First-principles data

Within HSE06+D3, natisite-type TiLi$_2$GeO$_5$ is found to have a computed bandgap energy of 5.68 eV.
ordered chalcopyrite SnZnP$_2$ was studied in vdW-DF3-opt2, where its incompressibility equals 68 GPa. In the lab, SnZnP2 (I-42d) shows a bulk modulus of 69.4 GPa (chalcopyrite, 298 K).
Within r2SCAN0, B2 HfCo (Pm-3m) is found to have a site-resolved spin magnetic moment of Hf of 0.35 Bohr magnetons and a site-resolved spin magnetic moment of Co of 1.84 Bohr magnetons.
NaClO3 (P213) was studied in HSEsol, where its a-axis lattice constant equals 6.520 angstrom. In experiments on it, a = 6.58 Å (G0_1 (NaClO3 type), diffraction).
Within DFT-PBEsol, cubic TiSrO$_3$ (remark: without LO-TO splitting) is found to have a highest phonon wavenumber at q = 0 (without LO–TO splitting) of 533 cm^-1. Experimentally, TiSrO3 (Pm-3m) has a highest zone-centre phonon of 546 cm⁻¹ (cubic perovskite, earlier experimental reports).
Within r2SCAN+rVV10, harmonic, zincblende GaSb (remark: without LO-TO splitting) is found to have a highest phonon wavenumber at q = 0 (without LO–TO splitting) of 227 cm^-1. Measurements on it find a highest zone-centre phonon of 226 cm⁻¹ (by Raman scattering, on a bulk sample).
Within vdW-DF-cx, Pd2Si (P-62m) is found to have a total magnetic moment per atom of 0.00 μ_B/atom.
Within r2SCAN0, PbHfO3 (Pbam) is found to have an incompressibility of 138 GPa. As measured, it has a bulk modulus of 142 GPa (orthorhombic perovskite).
1T-ZrS$_2$ (P$\bar{3}$m1) was studied in revPBE (remark: it relaxed far from the starting structure), where its volume equals 33.6 Å^3/atom.
Within vdW-DF-cx, α-Bi$_2$Mg$_3$ is found to have a volume of 27.9 Å^3/atom.
MgS (F-43m) (on the r2SCAN structure) was studied in an optimally tuned hybrid, where its computed minimum vertical gap between the valence and conduction bands equals 5.74 eV.
bismuthinite (Bi$_2$S$_3$) was studied in rev-vdW-DF2, where its isotropic shear modulus equals 19.3 GPa, its polycrystalline Young's modulus E equals 49.3 GPa, its Poisson's ratio of a randomly oriented polycrystal equals 0.277, its elastic constant C$_{11}$ equals 46.2 GPa, its elastic constant C$_{12}$ equals 23.8 GPa and its elastic constant C$_{13}$ equals 20.3 GPa. Experiment gives it a Young's modulus of 41.5 GPa.